Simulation summary

- LaPS in Pnma, no. 62: GGA-PBE V/N 22.7 A^3/atom
- MoO(PO4) in Cc, no. 9: r²SCAN+U V/N 12.4 A^3/atom [observed: volume 12.23 Å³/atom (300 K, diffraction)]
- Bi2O3 in C2/m, no. 12: r²SCAN+rVV10 V/N 18.0 A^3/atom [observed: Bi2O3 (P-421c): volume 16.88 Å³/atom (diffraction)]
- K3Be2H7 in C2, no. 5: GGA-PBE V/N 14.8 A^3/atom
- Fe2Cr2O9 in R-3, no. 148: r²SCAN+U V/N 18.1 A^3/atom
- BaSrMgIrO6 in F-43m: r2SCAN meta-GGA V/N 12.8 A^3/atom
- Mn2CrTcO6 in P1, no. 1: r²SCAN+U V/N 10.6 A^3/atom
- AlTaO4 in F-43m, no. 216: r2SCAN meta-GGA V/N 23.6 A^3/atom [observed: AlTaO4 (C2/m): volume 11.73 Å³/atom (diffraction)]
- BiBeCl5 in P2_1/c, no. 14: r²SCAN+rVV10 V/N 25.1 A^3/atom
- YbZnIn in P6_3/mmc, no. 194: r2SCAN meta-GGA V/N 22.6 A^3/atom
- AgPd3S4 in Pm-3n, no. 223: r2SCAN meta-GGA V/N 17.9 A^3/atom
- RbNb3O2N4 in Cmcm, no. 63: r²SCAN+rVV10 V/N 15.4 A^3/atom
- Ta2S3 in Pm, no. 6: r²SCAN+rVV10 V/N 17.6 A^3/atom
- NaYS2 in P6_3mc, no. 186: HSE06 hybrid DFT V/N 22.9 A^3/atom [observed: NaYS2 (R-3m): volume 22.49 Å³/atom (302 K, diffraction)]
- Rb2MoS3 in Cmcm, no. 63: r²SCAN+rVV10 V/N 28.0 A^3/atom
- CaLa2MgAl2 in Cmmm, no. 65: r2SCAN meta-GGA V/N 28.4 A^3/atom